First-principles data

CuZn$_{2}$ScO$_{4}$ [P$\bar{3}$m1] was studied in r²SCAN, Reuss's bound at 300 K, where its Reuss bulk modulus K$_{R}$ at 300 K (r2SCAN) equals 144.9 GPa.
Ta3Au2C2 [R-3m] was studied in r²SCAN, Reuss's bound at 300 K, where its Reuss bulk modulus K$_{R}$ at 300 K (r2SCAN) equals 209.1 GPa.
Within r²SCAN, Reuss's bound at 300 K, normal spinel Mg$_{2}$TiO$_{4}$ is found to have a Reuss bulk modulus K$_{R}$ at 300 K (r2SCAN) of 160.1 GPa. Experiment gives it a bulk modulus of 152 GPa (cubic inverse spinel, ultrasonic measurements).
Cs$_{2}$Ba$_{3}$Mo$_{3}$Re$_{2}$O$_{20}$ [I4$_{1}$/a] was studied in r²SCAN, Reuss's bound at 300 K, where its Reuss bulk modulus K$_{R}$ at 300 K (r2SCAN) equals 34.8 GPa.
Within r²SCAN, Reuss's bound at 300 K, TiTaAuN [P$\bar{3}$m1] is found to have a Reuss bulk modulus K$_{R}$ at 300 K (r2SCAN) of 194.1 GPa.